Calculated properties

[r2SCAN] ScNbO4 in Cmc21 (remark: doubtful): electron effective mass = 1.52 m0
[LAK] C1 Si1 in P-6m2, #187, under uniaxial strain of -1% in the [1-100] direction: electron effective mass = 0.46 m0; vs experiment: unstrained C1 Si1 (phase not stated): electron mass = 0.6 m_e
[PBE+D3(BJ)] Pt2S2SeTe in Cm: shortest S–neighbor distance in the first coordination shell = 2.389 angstrom, d_max from S to its first coordination shell = 2.488 angstrom
[PET-OMat-S (machine-learned potential)] Ca2LaFeO6 in R-3, -1.2% biaxial strain in the (0001) plane: strain-induced change in total energy = 3.240 meV atom⁻¹, average in-plane stress (tensile positive) = -3.207 GPa
[r2SCAN] O4 Rh1 Sb1 in I41md, #109 (remark: doubtful): computed E_gap = 0.63 eV
[optB88-vdW] Si3 Sn1 in P-4m2, #115, shear strain of +5.4% between the [100] and [001] directions: strain-induced change in total energy = 12.64 meV atom⁻¹, shear stress τ = 3.119 GPa
[PBE] As1 Cr1 Ni1 in P-62m, #189: length of lattice vector a = 6.216 angstrom, unit cell dimension c = 3.623 angstrom, crystallographic density Dx = 7.627 g/cm^3, average distance from each atom to its closest neighbor = 2.412 angstrom, shortest Cr–neighbor distance in the first coordination shell = 2.514 angstrom, d_max from Cr to its first coordination shell = 2.851 angstrom; vs experiment: a = 6.113, c = 3.659 Å (298 K, powder X-ray diffraction)
[rev-vdW-DF2] Bi2 Pb2 Te5 in P-3m1, #164: computed E_gap = 0.00 eV